Calculated properties

[HSE] Bi₄Se₃O₄ (Amm2, No. 38), tin replacing bismuth (site 1 of 3), 25% Sn: calculated largest gap near EF = 0.273 eV, calculated energy of the lowest unoccupied state relative to the highest occupied state = 0.000 eV
[HSE] MgIrGe (P4/nmm, No. 129), (100) slab, 6.1 Å film: DOS near EF (about ±0.2 eV) = 0.401 states/eV per atom
[DFT-LDA] Mn3Al9Si (P63/mmc) (remark: doubtful: the moment doesn't fit the electron count, so bands are partly filled on this k-mesh): highest spin moment of any atom = 0.884 μB
[AM05] β-cristobalite SiO₂ (I4̄2d, No. 122) (remark: doubtful: it includes the strain energy of another functional's geometry): enthalpy of formation = -2.78 eV per atom [observed: SiO2 (amorphous): formation enthalpy = -903.49 kJ/mol (298.15 K)]
[HSE] HfTa₃V₈ (P3m1, No. 156), bismuth replacing tantalum (next to 4 Ta and 12 V), 16.7% Bi: DOS near EF (about ±0.4 eV) = 0.802 states/eV per atom
[HSE] Sc₆Al₂CO (Fm3̄m, No. 225), zinc replacing aluminum, 1 in 8: DOS near EF (about ±0.4 eV) = 0.361 states/eV per atom
[GGA-PBEsol] Ti₂NiAu (P4mm, No. 99), (110) slab, 8.9 Å film: calculated Eg = 0.00 eV
[PET-OMAD-S (machine-learned potential)] CuZrP2 (P4/nmm): volume = 14.6 Å³ per atom
[GW (G0W0 from PBEsol)] InAl₃P₄ (Cm, No. 8), (010) slab, 5.9 Å film: calculated Eg = 2.50 eV
[r²SCAN] RhCo₂Pt (P4/mmm, No. 123), neutral vacancy on the platinum sublattice, 32-atom cell: DOS near EF (about ±0.4 eV) = 0.833 states/eV per atom, degree of spin polarisation around EF = -54.82 %, net μ_spin per cell = 43.71 μB, highest spin moment of any atom = 2.227 μB
[r²SCAN] TaNbW₆ (Imm2, No. 44): DOS near EF (about ±0.2 eV) = 0.339 states/eV per atom
[optB86b-vdW] Co₂Al₅ (P6₃/mmc, No. 194), lead replacing cobalt (12-fold site), 1 in 8: DOS near EF (about ±0.4 eV) = 0.387 states/eV per atom
[r²SCAN] GaAl₆As₇ (R3, No. 146), selenium replacing arsenic (site 1 of 3), 1 in 28: lattice parameter a = 10.63 Å, length of lattice vector c = 9.819 Å, average distance from the dopant site to its 4 nearest neighbors = 2.559 Å, ΔV_atom/V_atom = -0.101 %
[DFT-LDA] Ag₂ZnF₅ (Cc, No. 9), indium replacing zinc, 1 in 4 (remark: doubtful: the average over energy may be far from the value at the Fermi level itself, and can even change the other way): DOS near EF (about ±0.4 eV) = 0.472 states/eV per atom
[r2SCAN+SOC] Pt10GeSi4 (P-1), Ga substituting for Si (site 2 of 2), 1 in 8: DOS near EF (about ±0.4 eV) = 0.237 states/eV per atom
[GGA-PBEsol] Y₆CuBi₂ (P31m, No. 157): degree of spin polarisation around EF = -2.21 %, highest spin moment of any atom = 0.221 μB
[r²SCAN] AgAsO2 (C2): Hill-averaged shear modulus GH = 17.00 GPa, Young's modulus (Voigt–Reuss–Hill average) = 45.75 GPa, isotropic Poisson ratio (VRH) = 0.346, transverse wave speed cT in a polycrystalline solid = 1.781 km/s, Debye temperature ΘD from the average sound velocity = 233.4 K
[DD-r2SCANH] YAlO₃ (R3̄c, No. 167), neutral antisite aluminum on the yttrium sublattice, 40-atom cell: calculated largest gap near EF = 7.699 eV, calculated energy of the lowest unoccupied state relative to the highest occupied state = 7.699 eV
[r²SCAN] WC-type MoP: lattice parameter a = 3.236 Å, length of lattice vector c = 3.182 Å, crystallographic density Dx = 7.304 g/cm3, mean nearest-neighbor separation = 2.454 Å, average distance d_avg from P to the 6 nearest atoms = 2.454 Å [observed: a = 3.22, c = 3.19 Å, density = 7.2 g/cm³ (X-ray)]
[DFT-LDA] TaSn₄S₇Se₃ (P3m1, No. 156), neutral sulfur self-interstitial, 45-atom cell: DOS near EF (about ±0.4 eV) = 0.188 states/eV per atom
[MS0] Ti2Nb5Mo (I4/mmm), Hf substituting for Nb (14-fold site), 1 in 20: DOS near EF (about ±0.4 eV) = 1.417 states/eV per atom
[HISS] CoSeBr (Pmmn, No. 59), freestanding sheet, 2 layers (remark: doubtful: the run may have ended in a false, metastable or unconverged electronic or spin state): highest spin moment of any atom = 0.689 μB
[HSE] Cs₄Cu₂SbBi (Amm2, No. 38): calculated largest gap near EF = 1.574 eV, calculated energy of the lowest unoccupied state relative to the highest occupied state = 1.574 eV
[MACE-MPA-0 (machine-learned potential)] CdZn₄O₅ (I4̄, No. 82): enthalpy of formation = -1.47 eV per atom
[PET-MAD-S 1.6 (machine-learned potential)] RbGeF₂Cl (P2₁/m, No. 11): incompressibility = 12 GPa
[GGA-PBEsol] Ir2PdSi2 (P4/mbm): stiffness matrix element C33 = 513.6 GPa, stiffness matrix element C44 = 62.04 GPa, isotropic Poisson ratio (VRH) = 0.361, polycrystalline longitudinal sound velocity = 5.227 km/s, transverse wave speed cT in a polycrystalline solid = 2.437 km/s, Debye temperature ΘD from the average sound velocity = 342.6 K
[PBEsol+DMFT] SrCoNi₂ (R3̄m, No. 166), (112̄0) slab, 4.0 Å film: largest paramagnetic-state d-shell local moment at long times = 1.629 μB, maximum instantaneous local moment of a d shell = 1.829 μB
[GGA-PBEsol] NbW₂Mo₃ (Cmmm, No. 65), (010) slab, 14.2 Å film: surface formation energy = 4.20 J m⁻²
[PET-MAD-S 1.6 (machine-learned potential)] La₃Cu (Imm2, No. 44): volume = 29.3 Å³ per atom
[PBEsol+DMFT] Cu2HgSiS4 (Pmn21), Cr substituting for Si, 1 in 4: largest paramagnetic-state d-shell local moment at long times = 2.397 μB, maximum instantaneous local moment of a d shell = 2.817 μB
[EAM (force field)] AgPd7 (C2/m): ΔH_mix from the P63/mmc end members Ag and Pd = 25.92 meV per atom
[r²SCAN] LaNiAl (P2₁/c, No. 14), tin replacing aluminum, 1 in 8: DOS near EF (about ±0.4 eV) = 0.537 states/eV per atom